At the PBEsol level, As1 Na6 P1 Se8 (space group P-4) shows a volumetric mass density of 3.790 g/cm^3, a mean nearest-neighbor separation of 2.541 Å, an a of 7.254 Å, a lattice parameter c of 7.290 Å, a mean As–neighbor distance (4 nearest neighbors) of 2.348 Å and a mean P–neighbor distance (4 nearest neighbors) of 2.231 Å.

According to PBEsol, Ge2 N2 O1 (space group Cmc21) has a volumetric mass density of 4.500 g/cm^3, a mean nearest-neighbor separation of 1.804 Å, an a of 9.375 Å, a lattice constant b of 5.795 Å, a lattice parameter c of 5.143 Å and a mean Ge–neighbor distance (4 nearest neighbors) of 1.829 Å. As measured, Ge2 N2 O1 (Cmc21) has a = 9.312, b = 5.755, c = 5.105 Å (time-of-flight neutron diffraction, on the paper's own axes).

At the PBEsol level, YScTaNbO8 (space group P2) shows a volumetric mass density of 6.190 g/cm^3, a mean nearest-neighbor separation of 1.959 Å, an a of 4.975 Å, a lattice constant b of 5.604 Å, a lattice parameter c of 5.166 Å and a β (conventional cell) of 93.75 deg.

At the PBE level, B1 O2 S1 Sc1 (space group Cc) shows a volumetric mass density of 3.137 g/cm^3, a mean nearest-neighbor separation of 1.616 Å, an a of 8.784 Å, a lattice constant b of 5.177 Å, a lattice parameter c of 6.943 Å and a β (conventional cell) of 126.5 deg.